compound & symmetry & case & functional & theoretical band gap [eV] & measured \\
\hline
AgHF$_2$ & R$\bar{3}$m, no. 166 & same cell size and shape as NaHF$_2$ & HSE06@PBE & 3.27 & - \\
Sr2SiN2Cl2 & C2/m & - & r2SCAN+rVV10 & 3.14 & - \\
Sn$_2$ZrHfO$_8$ & Pmmm, no. 47 & - & optB88-vdW & 1.69 & - \\
HgNa$_2$O$_2$ & I4/mmm, no. 139 & (001) in-plane biaxial strain of +0.8% & HSE06@PBE & 3.19 & - \\
YC$_2$ & P6/mmm, no. 191 & same cell size and shape as YB$_2$ & PBE & 0.00 & unstrained YC2 (I4/mmm): band gap = 0 eV (a metal, no gap) \\
Bi$_3$GaIn$_2$ & Imm2, no. 44 & - & PW91 & 0.00 & - \\
BiLi$_2$SbO$_6$ & R3, no. 146 & - & GW (G0W0 from PBE) & 2.20 & - \\
trigonal Zn3SSeTe & P3m1, No. 156 & - & revPBE & 0.46 & - \\
Li$_2$NCl & P$\bar{6}$m2, no. 187 & - & WC & 0.00 & - \\
CdCs$_3$Cl$_5$ & I4/mcm, no. 140 & same cell size and shape as Cs$_3$ZnCl$_5$ & PBE & 3.47 & - \\
ErLiSe$_2$ & R$\bar{3}$m, no. 166 & - & r2SCAN & 0.66 & - \\
LaF$_3$ & Pnma, no. 62 & - & AM05 & 6.64 & LaF3 (P-3c1): optical gap = 10.1 eV (295 K, synchrotron VUV absorption edge) \\
LuRbS$_2$ & R$\bar{3}$m, no. 166 & same cell size and shape as CsLuS$_2$ & r2SCAN & 2.77 & LuRbS2 (R-3m): band gap = 4.0 eV (doped, band edge in photoluminescence excitation) \\
In2Ga6Se5S3 & P3m1 & +1.6% uniaxial strain along [11-20], other dimensions held & HSE06@PBE & 1.32 & - \\
NbAgS$_3$ & R3c, no. 161 & - & r2SCAN & 0.60 & - \\
PdTiZr$_2$Si$_4$ & Pm, no. 6 & +1.5% [001] uniaxial strain & r2SCAN & 0.00 & - \\
K2GeAs2 & Ibam & - & PBE & 0.84 & - \\
CdZn4S4Te & R3m & +2% biaxial strain in the (0001) plane, other dimensions held & WC & 0.18 & - \\
ilmenite-type ZnSnO3 & R-3 & - & HSE06@PBE & 2.98 & band gap = 3.7 eV (powder, optical absorption) \\
Mo$_5$Ge$_3$ & I4/mcm, no. 140 & under biaxial strain of +1.6% in the (001) plane, other dimensions fixed & PBE & 0.00 & unstrained Mo5Ge3 (I4/mcm): band gap = 0 eV (metallic, no gap) \\
ZrBi$_2$PbO$_6$ & I$\bar{4}$2m, no. 121 & - & PBE & 0.15 & - \\
Ag$_8$LuRbSb$_4$ & C2/m, no. 12 & - & PBEsol & 0.00 & - \\
CoPdLa$_2$Si$_4$ & Amm2, no. 38 & under 16 GPa pressure & r2SCAN & 0.00 & - \\
InGaAsBi & Cm, no. 8 & - & vdW-DF-C09 & 0.00 & - \\